Calculated properties

With r²SCAN, we obtain for NaBa<sub>4</sub>SiS<sub>4</sub> (I-4, tetragonal) a mean atomic volume of 31.7 Å^3/atom.
Calculations on Pd<sub>3</sub>PtInAl (Pmn2<sub>1</sub>, orthorhombic) with r2SCAN+rVV10 yield a B<sub>0</sub> of 175 GPa.
With r²SCAN, we obtain for RePd<sub>2</sub> (P-3m1, trigonal) a total magnetic moment per atom of 0.00 μ_B/atom.
With PBEsol, we obtain for FeB-type YPt (Pnma) a B<sub>0</sub> of 114 GPa.
With r2SCAN+U, we obtain for the (11-24) surface of LiNi16IrO18 (P312) (on: cation) (remark: with the H2O split) a H<sub>2</sub>O adsorption energy (ΔE<sub>ads</sub>) at a cationic metal or metalloid center of -1.23 eV and an E<sub>ads</sub>(CO) − E<sub>ads</sub>(H<sub>2</sub>O) on a metal or metalloid ion of -2.11 eV.
With r²SCAN, we obtain for Ta<sub>3</sub>CdP<sub>2</sub>S<sub>2</sub> (P-62m, hexagonal) a ⟨γ⟩_Wulff of 0.68 J/m^2, a fraction of the Wulff shape covered by the predominant {hkl} family of 73 %, a flatness of the Wulff polyhedron of 4.99, a particle elongation (Gibbs–Wulff construction) of 1, an equilibrium crystal shape (ECS) sphericity Ψ of 0.61 and an energy of formation of a 5 nm nanocrystal of -0.835 eV/atom.
Calculations on Sc<sub>17</sub>GaTe<sub>9</sub>S<sub>18</sub> (Imm2, orthorhombic) with HSEsol yield a mean atomic volume of 24.3 Å^3/atom.
Calculations on TmCrO<sub>4</sub>Cl (C2/m, monoclinic) with HSE06 (remark: 4f levels left out) yield a computed E<sub>g</sub> of 2.35 eV.
Calculations on MgPt<sub>5</sub>Ag<sub>3</sub> (P31m, trigonal) (slab: large) with r²SCAN yield an E<sub>ads</sub> of H<sub>2</sub>O (r2SCAN) of -0.80 eV, an E<sub>ads</sub> of NH<sub>3</sub> (r2SCAN) of -0.96 eV and an adsorption energy of H<sub>2</sub>O relative to that of NH<sub>3</sub> at the r²SCAN level of 0.16 eV.
With r2SCAN+rVV10, we obtain for C-type Y<sub>2</sub>O<sub>3</sub> a particle elongation (Gibbs–Wulff construction) of 1, a flatness of the Wulff polyhedron of 1, a ⟨γ⟩_Wulff of 1.23 J/m^2 and an energy of formation of a 5 nm nanocrystal of -3.760 eV/atom. As measured, it has a mean surface energy of 1.66 J/m² (cubic, surface enthalpy).
With PBEsol, we obtain for ZrAs<sub>2</sub> (Pnma, orthorhombic) a mean atomic volume of 18.6 Å^3/atom. Measurements on it find a volume of 18.87 Å³/atom (diffraction).
With r²SCAN, we obtain for Hf<sub>4</sub>GaSn<sub>2</sub>N<sub>2</sub>(0001) (P6<sub>3</sub>/mmc, hexagonal) a work function Φ of 4.97 eV.
With r²SCAN, we obtain for Ba5Ge3 (P4/ncc) a mean atomic volume of 38.2 Å^3/atom. In the lab, it shows a volume of 37.54 Å³/atom (298 K, diffraction).
With r2SCAN+rVV10, we obtain for Ag<sub>2</sub>CdSnSe<sub>4</sub> (Pc, monoclinic) a shear modulus of 11 GPa and a Young's modulus E of 32 GPa.
Calculations on the (01-11) surface of Sc2WOs3 (P-3m1) with r²SCAN yield a surface energy γ of 2.76 J/m^2.
With r²SCAN, we obtain for La<sub>2</sub>AlRhO<sub>6</sub>(001) (P2<sub>1</sub>/m, monoclinic) (remark: may be polar) a surface energy γ of 1.60 J/m^2.